Calculated properties

Compound  Symmetry  System  Method  Remark  Result  experiment
Sr2MgWO6  I4/m  +2% biaxial strain in the (001) plane, other dimensions held  PBE  without LO-TO splitting  highest-frequency Γ mode without LO–TO splitting 785 1/cm  unstrained Sr2MgWO6 (I4/m): highest zone-centre phonon = 857 cm⁻¹ (powder, Raman)
LuZrNbAl  Pmm2  -  PBE  -  average volume per atom 21.2 Å³/atom  -
In2Ga3As5  Imm2, No. 44  (001)-plane biaxial strain: -1.6%  LDA  -  average volume per atom 23.9 Å³/atom  -
AlSc2GaN4  C2/m, No. 12  -  PET-OMAD-S (machine-learned potential)  -  shear modulus (VRH average) 126.0 GPa; polycrystalline Young's modulus (Hill) 318.6 GPa; Hill-averaged Poisson ratio 0.265; polycrystalline longitudinal elastic wave velocity vl 8.841 km s⁻¹; shear sound speed (polycrystalline) 5.002 km s⁻¹; θD^el 768.6 K  -